| Crystal | Symmetry | Functional | Remark | Result | expt. |
|---|---|---|---|---|---|
| AuSO4 | I-4 | MACE-MPA-0 (machine-learned potential) | - | mean atomic volume 15 Å³ per atom | AuSO4 (Pbca): volume = 14.71 Å³/atom (diffraction) |
| HfAuMn | No. 107 | r²SCAN | not the ground state | calculated VBM–CBM gap 0.0 eV | - |